Computed values

triclinic Mn8FeCoGa2 in #2 by PBEsol (remark: doubtful) -> density of states within about 0.4 eV of the Fermi energy 1.014 states/eV per atom, spin polarization around the Fermi energy -5.58 %, modulus of rigidity (Hill average) 85.15 GPa, E_Hill 222.3 GPa, highest zone-center phonon frequency of the computed cell 299.7 cm-1, maximum local spin moment 1.968 Bohr magnetons
monoclinic RbKTl2Br2Cl2 in #10 by LDA -> incompressibility 23 GPa
monoclinic Cs2Na3H5 in #12 by r²SCAN -> ρ 2.740 g/cm^3, average distance from each atom to its closest neighbor 2.481 Å, lattice parameter along the a axis 13.33 Å, b 3.958 Å, unit-cell parameter c 9.390 Å, angle between the a and c axes of the conventional cell 123.8 degrees
TaRh2Zn in P4/mmm by LDA (VWN) -> density of states within about 0.2 eV of the Fermi energy 0.775 states/eV per atom, ⟨vF⟩ 4.342 10⁵ m/s
Fe2P-type Pd2Ge by SG4 -> cell volume per atom 14.7 Å³ per atom
monoclinic Na2LiTaO4 in #8 by v2-sregTM (remark: doubtful) -> hole effective mass mh* harmonically averaged over directions 1.713 mₑ
tetragonal Y2TiNbGe2 in #115 by HSE06 (remark: doubtful: it includes the strain energy of another functional's geometry) -> E_f -0.80 eV per atom
monoclinic LaY2CuO6 in #6 by r²SCAN -> average electronic part of the relative permittivity 5.253, orientationally averaged refractive index in the long-wavelength limit 2.292
SiC in Pnnm by PBEsol -> cell volume per atom 10.8 Å³ per atom [experimental value: SiC (R3m): volume 10.35 Å³/atom (diffraction)]
tetragonal Cu2As in #129 by r²SCAN+rVV10 -> E_f 0.00 eV per atom
monoclinic Li5H4F in #12 by PBEsol -> cell volume per atom 8.0 Å³ per atom
tetragonal Ti2Rh in #139 by AM05 -> density of states within about 0.2 eV of the Fermi energy 0.483 states/eV per atom, ⟨vF⟩ 4.029 10⁵ m/s
monoclinic AuPSe2 in #6 by rVV10 -> density of states within about 0.4 eV of the Fermi energy 0.190 states/eV per atom, highest zone-center phonon frequency of the computed cell 414.2 cm-1
trigonal HfMoS3Te in #156 by r²SCAN+D3(BJ) -> ρ 6.484 g/cm^3, average distance from each atom to its closest neighbor 2.533 Å, mean distance between the hafnium site and the 3 closest atoms 2.467 Å
monoclinic MgZn3S3Se in #8 by BEEF-vdW -> cell volume per atom 22.0 Å³ per atom
rhombohedral KFePb2O6 in #146 by PBEsol (remark: not the ground state) -> cell volume per atom 14.2 Å³ per atom
monoclinic Tl2SnHg2Te4 in #12 by PBEsol -> modulus of rigidity (Hill average) 11.48 GPa, E_Hill 30.11 GPa, polycrystalline Poisson's ratio ν (Hill average) 0.311, longitudinal sound velocity vl (polycrystalline) 2.229 km/s, isotropic aggregate VS 1.167 km/s, Debye temperature (elastic) 123.1 K
Ag2CdSnBr6 in R3 by PBEsol -> incompressibility 39 GPa
orthorhombic Ti3CoIr2Al6 in #65 by r²SCAN -> lattice parameter along the a axis 4.072 Å, b 12.21 Å, unit-cell parameter c 6.993 Å, ρ 7.152 g/cm^3, average distance from each atom to its closest neighbor 2.590 Å, d_min(Ir–first shell) 2.517 Å
cubic barium metasilicate (BaSiO3) in #221, fixed SrSiO3 cell by LDA -> softest optical mode frequency at q = 0 (negative if unstable) 309.4 cm-1
orthorhombic TiZrW2N4 in #38 by PET-OMAD-S (machine-learned potential) -> modulus of rigidity (Hill average) 196.3 GPa, E_Hill 482.4 GPa, polycrystalline Poisson's ratio ν (Hill average) 0.229, longitudinal sound velocity vl (polycrystalline) 7.031 km/s, isotropic aggregate VS 4.170 km/s, Debye temperature (elastic) 630.9 K
Sn2Si3C3 in Pm by PET-OMat-S (machine-learned potential) -> modulus of rigidity (Hill average) 46.79 GPa, E_Hill 118.8 GPa, polycrystalline Poisson's ratio ν (Hill average) 0.270, longitudinal sound velocity vl (polycrystalline) 5.524 km/s, isotropic aggregate VS 3.101 km/s, Debye temperature (elastic) 414.2 K
TaAgAl in Imma by r²SCAN -> softest optical mode frequency at q = 0 (negative if unstable) 51.39 cm-1
monoclinic LuWO4 in #13, under 20 GPa by BEEF-vdW -> density of states within about 0.4 eV of the Fermi energy 0.498 states/eV per atom
Cu2GaBS4 in I-4, +3% uniaxial strain along [100] by LC-ωPBE -> calculated bandgap energy 7.72 eV
triclinic CsSnGaF6 in #1, ε_[001] = -3.6%, uniaxial by PBEsol (remark: doubtful) -> average distance from each atom to its closest neighbor 2.055 Å, d_min(F–first shell) 1.849 Å
tetragonal AlBN2 in #115, ε_biax = +1% in the (001) plane by rSCAN -> cell volume per atom 8.1 Å³ per atom
orthorhombic SrNiSi3 in #42 by HSE06 -> density of states within about 0.4 eV of the Fermi energy 0.249 states/eV per atom
orthorhombic Pb4O2F2IBr in #35 by r²SCAN+rVV10 -> electron band mass 0.32 mₑ
monoclinic In3AlSe6 in #8 by rVV10 -> cell volume per atom 27.1 Å³ per atom
tetragonal RhPtNiAl3 in #99 by PBEsol -> E_f -0.89 eV per atom
HfGeSe4 in I41/a by SevenNet-0 (machine-learned potential) -> softest optical mode frequency at q = 0 (negative if unstable) 56.90 cm-1